First-principles data

Y2SiO5 (space group Pnma)
functional: DFT (r2SCAN)
E_f: -3.60 eV atom⁻¹
measured: Y2SiO5 (C2/c): formation enthalpy -2868 kJ/mol (high-temperature drop solution calorimetry)

cubic Mg2AlNbO6 (space group Fm-3m)
functional: hybrid DFT (HSE06)
E_f: -2.52 eV atom⁻¹

Sn2SiPTe2 (space group P-4m2)
functional: LAK
remark: doubtful: it includes the strain energy of another functional's geometry
E_f: 0.42 eV atom⁻¹

monoclinic PdMoO4 (space group P2/c)
functional: optB88-vdW
remark: doubtful: it includes the strain energy of another functional's geometry
E_f: -1.59 eV atom⁻¹

orthorhombic Ti3CoPd2Ge3 (space group Amm2)
functional: PET-OMat-S (machine-learned potential)
E_f: -0.64 eV atom⁻¹

trigonal TaPt2Se3Te3 (space group P3m1)
functional: r²SCAN+rVV10
E_f: -0.46 eV atom⁻¹

ZrTiSnS6 (space group P3m1)
functional: rev-vdW-DF2
E_f: -1.20 eV atom⁻¹

orthorhombic Ti2WAl3 (space group Cmmm)
functional: LAK
remark: doubtful: it includes the strain energy of another functional's geometry
E_f: -0.31 eV atom⁻¹

LaZrCo2Ge2 (space group P-3m1)
functional: hybrid DFT (HSE06)
remark: doubtful: it includes the strain energy of another functional's geometry
E_f: -0.52 eV atom⁻¹

monoclinic AuSnSb (space group C2)
functional: DFT (PBEsol)
E_f: -0.06 eV atom⁻¹

monoclinic Sr2LuNbO6 (space group C2/m)
functional: MACE-MPA-0 (machine-learned potential)
E_f: -3.26 eV atom⁻¹

cubic AuPF6 (space group F-43m)
functional: RPA@r²SCAN
remark: doubtful: it includes the strain energy of another functional's geometry
E_f: -2.05 eV atom⁻¹

hexagonal HfTiAl (space group P6_3/mmc)
functional: RPA@r²SCAN
E_f: -0.24 eV atom⁻¹

hexagonal PtNi6Ge (space group P-6m2), magnetic ordering: ferromagnetic
functional: rMS-RPBEl
remark: doubtful: it includes the strain energy of another functional's geometry
E_f: -0.15 eV atom⁻¹

hexagonal WTa2Se6 (space group P-6m2)
functional: SevenNet-l3i5 (machine-learned potential)
remark: doubtful: it includes the strain energy of another functional's geometry
E_f: -0.72 eV atom⁻¹

tetragonal Y2ScInN4 (space group I-4m2)
functional: DFT (PBEsol)
E_f: -1.37 eV atom⁻¹